crystal, symmetry, case, method, remark, result, experiment
Ti-Ta-W-Al compound Ti2TaW3Al10, P4mm, -, DFT (LDA), -, ΔH_f -0.2 eV/atom, -
spinel CdCr2S4, Fd-3m, +0.5% biaxial strain in the (001) plane, DFT (PBE), -, "largest atomic spin magnetic moment 2.723 μB; strain energy E_s 0.292 meV/atom; average in-plane normal stress (+ tensile, − compressive) 0.480 GPa", "unstrained CdCr2S4 (normal cubic spinel, Fd-3m): ordered moment = 3 μB (single crystal, for Cr, 2 K, SQUID magnetometry)"
SnSi2O6, C222, +2% [010] uniaxial strain, rigid-ion Morse (force field), -, V/N 17 Å³/atom, -
HfTi3Si3Ge, Pm, -, DFT (PBE), -, density of states within about 0.2 eV of the Fermi energy 0.306 states/eV per atom, -
CoNiSn2, Pnnm, -, DFT (PBE), -, density ρ 8.480 g/cc; mean nearest-neighbour distance 2.594 Å; unit-cell edge length a 5.167 Å; cell length b 6.879 Å; c lattice constant 3.912 Å; average distance from the Sn site to its 8 nearest neighbors 2.819 Å, -
cadmium tin oxide CdSnO2, P4/nmm, -, rev-vdW-DF2, -, V/N 16 Å³/atom, -
LiHg5O3F5, R3m, -, DFT (PBEsol), doubtful, density of states within about 0.4 eV of the Fermi energy 0.103 states/eV per atom, -
Pb3C2Ge, P63mc, -, DFT (LDA), -, V/N 21 Å³/atom, -
rubidium potassium sulfide RbKS3, Cmc21, -1.5% [001] uniaxial strain, HSE06@PBE, -, theoretical energy band gap 2.4 eV, -
rock-salt holmium monoarsenide, -, -, DFT (r2SCAN), not the ground state, V/N 24 Å³/atom, volume = 24.02 Å³/atom (diffraction)
rhenium manganese silicide ReMn2Si, Fm-3m, -, DFT (LDA), -, lowest optical phonon frequency at Γ (imaginary shown as negative) 183.2 cm-1, -
ScAl3O6, R3, -1% biaxial strain in the (0001) plane, MACE-MPA-0 (machine-learned potential), -, "strain energy E_s 2.851 meV/atom; average in-plane normal stress (+ tensile, − compressive) -4.919 GPa", -